Computed values

Formula & Symmetry & System & experiment & Theory & Remark & Result \\
\hline
boron arsenate & F-43m, cubic & - & BAsO4 (tetragonal, I-4): density 3.64 g/cm³ (298 K) & r2SCAN meta-GGA & - & density 2.720 g cm⁻³; mean nearest-neighbour distance 1.484 Å; a 7.150 Å; ⟨d⟩ from the As site to its 4 NNs 1.645 Å \\
MgAsTe & Pmn2_1, orthorhombic & - & - & HSE06 hybrid DFT & doubtful: it includes the strain energy of another functional's geometry & ΔE_f -0.36 eV/atom \\
Ba2AlGa3Te8 & P-42m, tetragonal & - & - & HISS & - & aggregate shear-wave velocity V_S 1.662 km s⁻¹; Debye temperature from elastic constants 167.4 K \\
IrPdCuGa & F-43m, cubic & (001) in-plane biaxial strain of +2% & - & PET-MAD-S 1.6 (machine-learned potential) & - & volume per atom 13.5 Å³/atom \\
LuSc3N4 & P-6m2, hexagonal & - & - & r2SCAN meta-GGA & - & computed E_g^dir 1.401 eV \\
K2Li2SeTe & P4mm, tetragonal & - & - & HSE06 hybrid DFT & - & computed energy band gap 3.24 eV \\
TaAl2 & Pmmn & - & - & DFT (PBEsol) & - & computed energy band gap 0.00 eV \\
CoAl3 & P6_3/mmc, hexagonal & - & - & DFT (PBEsol) & without LO-TO splitting & highest optical phonon frequency at Γ 401 cm⁻¹ \\
SrCa2TeO6 & R-3, rhombohedral & - & - & optPBE-vdW & - & lowest q = 0 optical phonon frequency ν_opt (minus sign if imaginary) 139.5 cm⁻¹ \\
wurtzite gallium phosphide & P6_3mc, hexagonal & (11-20) in-plane biaxial strain of -2.25% & unstrained GaP (F-43m): volume 20.24 Å³/atom (diffraction) & GFN1-xTB (tight binding) & - & volume per atom 21.9 Å³/atom \\
LiNbO2 & P63/mmc & -1% biaxial strain in the (10-10) plane & - & SOGGA & without LO-TO splitting & highest optical phonon frequency at Γ 717 cm⁻¹ \\
Nb4Ti3Mo2 & P-3m1 & - & - & DFT (PBEsol) & - & density of states within about 0.2 eV of the Fermi energy 1.464 states/eV per atom; shear modulus (VRH average) 39.06 GPa; modulus of elasticity (Hill average) 109.1 GPa; stiffness matrix element C11 221.1 GPa; stiffness matrix element C12 137.1 GPa; stiffness matrix element C13 160.9 GPa \\
Mg2SiGeSe6 & R3, rhombohedral & - & - & HSE06 hybrid DFT & - & volume per atom 21.7 Å³/atom \\
2H-barium nickelate & - & uniaxially strained by -3% along [0001] & - & r2SCAN meta-GGA & - & computed energy band gap 1.71 eV \\
PdSn & P6_3/mmc, hexagonal & - & - & DFT (PBEsol) & - & density of states within about 0.2 eV of the Fermi energy 0.455 states/eV per atom; mean carrier speed at the Fermi energy 8.625 10⁵ m/s \\
Y2CoGe & Amm2 & - & - & r2SCAN meta-GGA & - & density 6.013 g cm⁻³; mean nearest-neighbour distance 2.702 Å; a 3.939 Å; cell length b 4.074 Å; unit-cell parameter c 10.65 Å; ⟨d⟩ from the Co site to its 9 NNs 2.863 Å \\